In5GaS8 (I-4)
functional: PBEsol
E<sub>form</sub>: -0.53 eV per atom

KLiNb<sub>2</sub>O<sub>6</sub> (R3m, no. 160)
functional: r²SCAN
E<sub>form</sub>: -2.73 eV per atom

Lu<sub>4</sub>S (R-3m, no. 166)
functional: HSE06
cell volume per atom: 27.0 Å^3/atom

RbScO<sub>2</sub> (P6<sub>3</sub>/mmc, no. 194)
functional: MS0
cell volume per atom: 14.9 Å^3/atom
measured: volume = 14.63 Å³/atom (diffraction)

GePb2Si2C4Sn (P1), +1% uniaxial strain along [001], other dimensions held
functional: HSE06
computed band gap E<sub>g</sub>: 1.10 eV

CoAuP (P4/nmm, no. 129)
functional: HISS+SOC
computed band gap E<sub>g</sub>: 0.00 eV

InHgF<sub>3</sub> (Pm-3m, no. 221)
functional: vdW-DF-cx
cell volume per atom: 18.3 Å^3/atom

K<sub>2</sub>BaTa<sub>2</sub>O<sub>7</sub> (I4/mmm, no. 139), constrained to the K<sub>2</sub>SrTa<sub>2</sub>O<sub>7</sub> lattice
functional: PBEsol
static dielectric constant ε<sub>0</sub>: 32.3